First-principles data

DFT-LDA run on Sc₂ZnSi₂ [No. 127] finished: volume = 16.2 Å³/atom
DFT-LDA run on NaBaYWO₆ [No. 216] finished: volume = 13.8 Å³/atom
r2SCAN meta-GGA run on Ge₂Si [No. 44] finished: volume = 21.8 Å³/atom
AM05 run on Hf3CuZn2 [P4/mmm] finished: volume = 16.9 Å³/atom
DFT (PBEsol) run on Mn₄Fe₂GeSi [No. 115], P = 16 GPa finished: volume = 10.3 Å³/atom
TM run on Al3BN2P2 [P3m1] finished: volume = 13.0 Å³/atom
DFT (PBEsol) run on Y₂Co₂RhGe [No. 12] finished: volume = 15.9 Å³/atom
r2SCAN meta-GGA run on indium monobismuthide [No. 129] (remark: doubtful: it relaxed to a cell whose proportions differ from the given one's by over 8%) finished: volume = 31.6 Å³/atom; vs experimental value: volume 29.88 Å³/atom (diffraction)
optB86b-vdW run on CdZn3O4 [P-4m2] finished: volume = 13.1 Å³/atom
optB88-vdW run on TeBr₃ [No. 8], P = 0.5 GPa finished: volume = 33.6 Å³/atom
r2SCAN meta-GGA run on chalcopyrite ZnSnAs2 [I-42d], -1% biaxial strain in the (001) plane finished: volume = 25.0 Å³/atom; vs experimental value: unstrained ZnSnAs2 (I-42d): volume 25.04 Å³/atom (diffraction)
PET-OMat-S (machine-learned potential) run on Sr₂PdIn₃ [No. 8] finished: volume = 28.4 Å³/atom
AM05 run on SrCd₃O₄ [No. 221] finished: volume = 14.1 Å³/atom
r2SCAN meta-GGA run on rock-salt gallium mononitride [No. 225] finished: volume = 9.4 Å³/atom; vs experimental value: GaN (P63mc): volume 11.52 Å³/atom (diffraction)
PET-OMAD-S (machine-learned potential) run on CsNa2LaCl6 [R3] finished: volume = 29.9 Å³/atom
DFT (PBEsol) run on In₄Bi₃Sb [No. 215] finished: volume = 37.1 Å³/atom